modified-fluorite RuO2 was studied in RPBE, where its spin contribution to the Ru magnetic moment equals 0.00 μB.

9R-RuBaO3 was studied in BEEF-vdW, where its spin contribution to the Ru magnetic moment equals 0.79 μB.

Experimentally, Ru3Ba4O10 (Cmce) has an ordered moment of 1 μB (for Ru, roughly, the largest, on the Ru at the trimers' ends). Ru3Ba4O10 in Cmce was studied in vdW-DF-cx, where its spin contribution to the Ru magnetic moment equals 0.69 μB.

layered perovskite RuSr2O4 was studied in HSE06 hybrid DFT, where its spin contribution to the Ru magnetic moment equals 1.02 μB.